According to GGA-PBEsol, bcc molybdenum has a volume of 15.3 A^3/atom. Measurements on it find a volume of 15.57 Å³/atom (diffraction).

At the GW (G₀W₀@PBE) level, α-trimagnesium diantimonide shows a calculated VBM–CBM gap of 0.57 eV. Experiment gives it a band gap of 0.8 eV.

At the r²SCAN+D3(BJ) level, CdZnS2 (P3m1) shows a calculated VBM–CBM gap of 1.91 eV.

At the r²SCAN level, WNbC2 (P-6m2) shows a calculated VBM–CBM gap of 0.00 eV.

At the HSE06@PBE level, rock-salt LiCl (Fm-3m) shows a calculated VBM–CBM gap of 7.88 eV. In experiments on it, the band gap is 9.4 eV (NaCl structure).

According to EAM (force field), bcc elemental tantalum (+0.75% (001) biaxial strain) has a total energy per atom referenced to zero strain of 1.440 meV per atom and an avg. in-plane stress (+ = tension) of 1.710 GPa.

At the LDA level, rock-salt ZnO (Fm-3m) shows a volume of 9.3 A^3/atom. In the lab, ZnO (P63mc) shows a volume of 11.90 Å³/atom (293 K, diffraction).

According to vdW-DF-cx, B2 cobalt monoaluminide (under 5 GPa pressure) has a DOS near EF (about ±0.2 eV) of 0.404 states/eV per atom, a ⟨vF⟩ of 3.289 10⁵ m/s, an isotropically averaged Drude plasma energy of 4.079 eV and a direction-averaged ρλ of 16.99 10⁻¹⁶ Ω m².